DFT results

r²SCAN run on titanium aluminum oxide Ti3AlO [#63] finished: atomic volume = 13.7 Å^3/atom
HSE06 run on barium scandium telluride BaSc2Te4 [#62] finished: theoretical band gap = 1.10 eV
G0W0 from r²SCAN run on cadmium gold aluminum sulfide Cd2AuAlS4 [#121] finished: hot-electron lifetime 15 eV above the conduction band edge (G0W0) = 0.68 fs
r²SCAN+rVV10 run on monoclinic ZrO2 finished: mass per unit volume = 5.84 g cm⁻³, E_compound − E_competing phases = -375 meV per atom, cohesive energy = 7.69 eV per atom [observed: density 5.82 g/cm³ (baddeleyite, mineral), cohesive energy 7.63 eV per atom (monoclinic, atomization enthalpy at 298 K, thermochemical cycle)]
r²SCAN run on SmReCo intermetallic [#63] finished: mass per unit volume = 12.31 g cm⁻³, total density of states (TDOS) at EF = 0.691 per eV per atom
r²SCAN run on scheelite SrWO4 [#88] finished: magnetic moment = 0.00 Bohr magnetons per atom
isotropic Eliashberg theory in r²SCAN run on zirconium nitride Zr5N4 [#65] finished: superconducting critical temperature Tc from the isotropic Eliashberg equations = 14.1 K
r²SCAN run on CsNiCuP2 [P4/nmm] finished: atomic volume = 21.6 Å^3/atom
HSE06 run on Nb2SiTe4 [#14] finished: theoretical band gap = 0.38 eV [observed: Nb2SiTe4 (monoclinic layered, P21/c): band gap 0.39 eV (77 K, scanning tunnelling spectroscopy)]
HSE06 run on yttrium magnesium aluminum carbide YMg5Al9C10 [#1] finished: theoretical minimum direct band gap = 2.31 eV, theoretical Eg (with SOC) = 2.27 eV, E_compound − E_competing phases = 49 meV per atom
r²SCAN run on barium silver antimonide BaAgSb [#194] finished: modulus of elasticity in shear = 29 GPa, E = 70 GPa
r²SCAN run on platinum tin selenide PtSnSe [#29], temperature: 300 finished: largest principal value of the r2SCAN BTE lattice thermal conductivity tensor at 300 K = 10.97 W m-1 K-1, Tr(κL)/3 of the isotopically pure material at 300 K (BTE, r2SCAN functional) = 10.05 W m-1 K-1, 4ph scattering rate Γ_4ph normalised by the total rate for heat-carrying modes at 300 K (BTE with r2SCAN force constants) = 2.7 %, Λ50 at 300 K (phonon BTE, r2SCAN) = 118.4 nm, lattice contribution to the thermal conductivity along a at 300 K (Boltzmann transport, r2SCAN functional) = 9.96 W m-1 K-1, lattice thermal conductivity along the b axis at 300 K (BTE, r2SCAN) = 8.64 W m-1 K-1